First-principles data

optB86b-vdW run on AgMg₂GaSe₄ [Pmn2₁] finished: computed band gap = 1.5 eV
GGA-PBEsol run on Ge₃Si₃N₈ [C2], biaxial ε_∥ = +3%, (100) plane finished: energy relative to the unstrained cell = 17.47 meV/atom, mean in-plane stress, positive in tension = 9.082 GPa
EAM (force field) run on CoNi₂Cu [P3m1] finished: bulk modulus = 149 GPa
SCAN run on BiI [Fm-3m] (remark: doubtful: it includes the strain energy of another functional's geometry) finished: energy relative to the C2/m structure = 610.8 meV/atom
PET-MAD-S 1.6 (machine-learned potential) run on SiGe [Pmma], -1.6% uniaxial strain parallel to [001] (remark: without LO-TO splitting) finished: highest zone-center phonon = 485 cm-1 [measured: Si0.5Ge0.5 (diamond-type random alloy, Fd-3m): highest zone-centre phonon = 490 cm⁻¹ (film, 300 K, Raman scattering)]
GGA-PBEsol run on alpha-cristobalite gallium phosphate finished: lattice constant a = 7.004 Å, lattice constant b = 7.029 Å, lattice constant c = 6.954 Å, density = 3.195 g/cm³, mean distance to the nearest neighbour = 1.589 Å, shortest distance from P to its first shell of neighbours = 1.542 Å [measured: a = 6.967, b = 6.967, c = 6.866 Å (diffraction, on the paper's own axes), density = 3.26 g/cm³ (orthorhombic (pseudotetragonal), metastable modification, X-ray density)]
GGA-PBE run on Ag₂Co₂AlGaO₆ [Pmm2], under biaxial strain of +2.4% in the (001) plane, other dimensions fixed (remark: not the ground state) finished: mean distance to the nearest neighbour = 2.033 Å, shortest distance from Ga to its first shell of neighbours = 1.912 Å, longest distance from Ga to its first shell of neighbours = 2.029 Å
PBE+D3 run on BiSbTe₃, free-standing 2D crystal, ε_biax = -3% in plane finished: ionization potential = 4.9 eV